DFT results

## ZrSe2 (R-3m), sheet, 3-layer-thick film
DFT-LDA results
electron affinity: 5.5 eV
measured: ZrSe2 (P-3m1): electron affinity 5.02 eV ((001) face, photoemission threshold minus known band gap)

## InGaSb2 (Pmn21), (010) surface, 18.0 Å film
HSE06 hybrid DFT results
electron affinity: 3.9 eV

## HfTa4Si3 (I4/mcm), (101) surface, 4.5 Å film
HSE06 hybrid DFT results
calculated band gap: 0.0 eV

## MoSi2-type Cr2Al, Al-site In, 1 in every 9 substituted
DFT (PBEsol) results
remark: doubtful: the average over energy may be far from the value at the Fermi level itself, and can even change the other way
density of states within about 0.4 eV of the Fermi level: 0.783 states/eV per atom